Calculated properties

cadmium molybdenum selenide (Cd₃₁MoSe₃₂) (Pm3̄m, #221)
functional: HSE06
computed band gap: 0.0 eV

hafnium niobium carbide (HfNbC₂) (R3̄m, #166), (101̄4) surface plane
functional: the study of adsorption in HSE06 (starting from r2SCAN's structures)
adsorption energy of O by HSE06: 0.246 eV

scandium copper oxide (Sc₆Cu₂O) (P2₁/c, #14), (100) surface plane
functional: r2SCAN
surface energy: 1.6 J/m2

RbPt4Ga4 (I4/m)
functional: r2SCAN
energy of formation: -0.6 eV/atom

ZrMoMn (Imma), (001) surface
functional: r2SCAN
work function: 3.8 eV

magnesium titanium nitride (MgTi₃N) (Pm3̄m, #221), (111) surface plane
functional: r2SCAN
work function: 4.5 eV

B33 NiZr (Cmcm, #63)
functional: r2SCAN
density: 7.52 g/cm³
energy above competing phases: -68 meV/atom
cohesive energy: 5.63 eV/atom
states at Fermi level: 0.49 per eV per atom
experiment: cohesive energy = 5.88 eV per atom (B33 (CrB type))

hexagonal Gd2O2S (P-3m1)
functional: r2SCAN
largest atomic moment: 6.86 μB
magnetisation: 0.00 T
lead of parallel spins over the best other order: -5 meV per magnetic atom
experiment: ordered moment = 6.78 μB (powder, for Gd, 1.8 K, magnetisation plateau above 12 T)

thorium hafnium niobium carbide (ThHfNb₂C₄) (P2/m, #10)
functional: r2SCAN
density: 10.03 g/cm³
energy above competing phases: 179 meV/atom
cohesive energy: 7.49 eV/atom
states at Fermi level: 0.37 per eV per atom

Al₉In₉Ag₁₇LiO₃₆ (P3m1, #156)
functional: r2SCANh
computed band gap: 2.0 eV

orthorhombic perovskite VCaO₃
functional: HSE06
volume: 11 Å³/atom

calcium zinc vanadium oxide (CaZn₁₅V₁₆O₄₈) (P1, #1)
functional: r2SCAN+U
shear modulus: 47 GPa
Young's modulus: 129 GPa

Ga₈Si₇CO₂₈ (P1, #1)
functional: r2SCAN
net moment: 0.0 μB/atom

IrIn₆ intermetallic (P4/mmm, #123), (001) surface plane
functional: r2SCAN
remark: perhaps lowered by a distortion
surface energy: 0.4 J/m2

barium yttrium gallium telluride (Ba₂YGaTe₅) (Cmc2₁, #36)
functional: r2SCAN+rVV10
computed band gap: 0.7 eV
experiment: band gap = 1.08 eV (powder, diffuse reflectance)

calcium lanthanum aluminum oxide (CaLaAlO₄) (I4mm, #107), element: Al
functional: r2SCAN-L
mean shielding of ²⁷Al: 591 ppm
spread of ²⁷Al's shielding between its sites: 0 ppm

NbP (I41md)
functional: PBEsol
density: 6.61 g/cm³
states at Fermi level: 0.05 per eV per atom
experiment: density = 6.48 g/cm³ (β)

ErMgAu (P-62m), (11-21) surface
functional: the study of adsorption in HSE06 (starting from r2SCAN's structures)
remark: on one of two sides that nearly tie
adsorption energy of CO by HSE06: -1.36 eV
adsorption energy of H less that of CO by HSE06: 0.41 eV

LiDy₂Pd₅ intermetallic (I4/mmm, #139)
functional: r2SCAN
bulk modulus: 120 GPa

titanium gallium germanide (TiGaGe) (Cmcm, #63)
functional: r2SCAN
remark: −0.20 eV on another face
adsorption energy of H by r2SCAN: 0.34 eV

lead gallium oxide (PbGa₂O₄) (Ama2, #40), (100) surface plane
functional: r2SCAN
ionization energy: 6.5 eV

cubic sodium tungsten bronze W₄Na₃O₁₂ (Im3̄, #204)
functional: r2SCAN
bulk modulus: 156 GPa

Al₃Ca₃SbSi₂O₁₄ (P321, #150), carbon interstitial
functional: r2SCAN, against HSE06's band edges
defect's donor level, below the conduction-band bottom: 2.06 eV
defect's acceptor level, above the valence-band top: 3.94 eV
defect's deepest level, from the nearer band edge: 2.06 eV

Hg5Te4S (R3m)
functional: r2SCAN+rVV10
density: 7.82 g/cm³
energy above competing phases: 34 meV/atom
cohesive energy: 1.82 eV/atom
states at Fermi level: 0.02 per eV per atom